Computed values

hybrid DFT (HSE06) run on Na2ZnSnO4 (P2/m) finished: computed minimum direct band gap = 3.41 eV, computed band-gap energy (incl. SOC) = 3.38 eV, computed minimum vertical band gap in the presence of SOC = 3.41 eV
hybrid DFT (HSE06) run on Ag7CoF12 (P-1) finished: computed minimum direct band gap = 0.96 eV
hybrid DFT (HSE06) run on Na3LaNp2Se6 (C2/m) finished: computed minimum direct band gap = 1.93 eV
hybrid DFT (HSE06) run on Zn2TeF8 (C2/m) finished: computed minimum direct band gap = 4.52 eV, computed band-gap energy (incl. SOC) = 3.80 eV, computed minimum vertical band gap in the presence of SOC = 4.45 eV
GW (G0W0 from r²SCAN) run on titanium(IV) oxide-B finished: computed minimum direct band gap = 4.72 eV, quasiparticle renormalization factor Z at the VBM = 0.73, QP renormalization factor Z_CBM = 0.73 [measured: TiO2 (anatase, I41/amd): smallest direct gap = 3.98 eV (experiment quoted from earlier work)]
hybrid DFT (HSE06) run on Cs3VCl6 (P21/c) finished: computed minimum direct band gap = 3.15 eV
r²SCAN+U run on Sr2SnVO6 (P21/c) finished: computed minimum direct band gap = 1.15 eV, computed band-gap energy (incl. SOC) = 1.11 eV
hybrid DFT (HSE06) run on Ra2ZnP2 (Ibam) finished: computed minimum direct band gap = 1.45 eV, computed band-gap energy (incl. SOC) = 1.29 eV, computed minimum vertical band gap in the presence of SOC = 1.36 eV
r²SCAN+rVV10 run on Na2ErSbTe4 (P2/m) (remark: 4f levels left out) finished: computed minimum direct band gap = 1.45 eV, computed band-gap energy (incl. SOC) = 1.12 eV, computed minimum vertical band gap in the presence of SOC = 1.27 eV
hybrid DFT (HSE06) run on C3H10N2O5 (Pna21) finished: computed minimum direct band gap = 5.83 eV, computed band-gap energy (incl. SOC) = 5.82 eV
hybrid DFT (HSE06) run on C20H18FeO (P21) finished: computed minimum direct band gap = 4.04 eV, computed band-gap energy (incl. SOC) = 4.01 eV
DFT (r2SCAN) run on Na5Nd4Ge4O16F (I-4) (remark: 4f levels left out) finished: computed minimum direct band gap = 4.59 eV
GW (G0W0 from r²SCAN) run on Sr2GaNbO6 (I4/m) finished: computed minimum direct band gap = 5.46 eV, quasiparticle renormalization factor Z at the VBM = 0.76, QP renormalization factor Z_CBM = 0.80, computed band-gap energy (incl. SOC) = 5.42 eV, computed minimum vertical band gap in the presence of SOC = 5.42 eV [measured: band gap = 3.8 eV (powder, diffuse reflectance)]
hybrid DFT (HSE06) run on Cs2CuAuF8 (Immm) finished: computed minimum direct band gap = 3.51 eV, computed band-gap energy (incl. SOC) = 3.22 eV, computed minimum vertical band gap in the presence of SOC = 3.23 eV
hybrid DFT (HSE06) run on CaYAsS (R3m) finished: computed minimum direct band gap = 1.80 eV, computed band-gap energy (incl. SOC) = 0.91 eV
hybrid DFT (HSE06) run on Li2PaTi2S6 (C2/m) finished: computed minimum direct band gap = 0.42 eV
hybrid DFT (HSE06) run on thallium cyanamide (P-1) finished: computed minimum direct band gap = 2.45 eV, computed band-gap energy (incl. SOC) = 2.02 eV, computed minimum vertical band gap in the presence of SOC = 2.28 eV
hybrid DFT (HSE06) run on half-Heusler HfRhSb (F-43m) finished: computed minimum direct band gap = 2.18 eV, computed band-gap energy (incl. SOC) = 1.45 eV, computed minimum vertical band gap in the presence of SOC = 2.15 eV
hybrid DFT (HSE06) run on C3H7ClN8 (P-1) finished: computed minimum direct band gap = 5.25 eV, computed band-gap energy (incl. SOC) = 5.25 eV
hybrid DFT (HSE06) run on zinc ultraphosphate (P21/c) finished: computed minimum direct band gap = 7.10 eV, computed band-gap energy (incl. SOC) = 7.03 eV
hybrid DFT (HSE06) run on Ca2FePtO6 (C2/m) finished: computed minimum direct band gap = 0.59 eV
hybrid DFT (HSE06) run on SrZnSbBr (R-3m) finished: computed minimum direct band gap = 0.69 eV, computed band-gap energy (incl. SOC) = 0.46 eV, computed minimum vertical band gap in the presence of SOC = 0.46 eV
hybrid DFT (HSE06) run on Tl2GeTe3O12 (R-3m) finished: computed minimum direct band gap = 3.11 eV, computed band-gap energy (incl. SOC) = 2.69 eV, computed minimum vertical band gap in the presence of SOC = 3.12 eV
hybrid DFT (HSE06) run on Au3NbSe4 (P-43m) finished: computed minimum direct band gap = 1.82 eV, computed band-gap energy (incl. SOC) = 1.32 eV, computed minimum vertical band gap in the presence of SOC = 1.61 eV
hybrid DFT (HSE06) run on Ca2MnSbO6 (P21/m) finished: computed minimum direct band gap = 2.49 eV, computed band-gap energy (incl. SOC) = 2.30 eV
r²SCAN+rVV10 run on Tl2SrZrSe4 (P2/m) finished: computed minimum direct band gap = 0.23 eV, computed band-gap energy (incl. SOC) = 0.20 eV
hybrid DFT (HSE06) run on NaSr3UO6 (R-3c) finished: computed minimum direct band gap = 4.05 eV
hybrid DFT (HSE06) run on Na2OsCdH6 (P-3m1) finished: computed minimum direct band gap = 3.46 eV, computed band-gap energy (incl. SOC) = 3.11 eV, computed minimum vertical band gap in the presence of SOC = 3.34 eV
hybrid DFT (HSE06) run on Mg2PtNpO8 (Cmmm) finished: computed minimum direct band gap = 1.00 eV
hybrid DFT (HSE06) run on C16H14N2O4S (P-1) finished: computed minimum direct band gap = 3.16 eV, computed band-gap energy (incl. SOC) = 3.16 eV
hybrid DFT (HSE06) run on DyMoO4F (P21/c) (remark: 4f levels left out) finished: computed minimum direct band gap = 5.39 eV
hybrid DFT (HSE06) run on Rb2SiF6 (P63mc) finished: computed minimum direct band gap = 9.64 eV, computed band-gap energy (incl. SOC) = 9.63 eV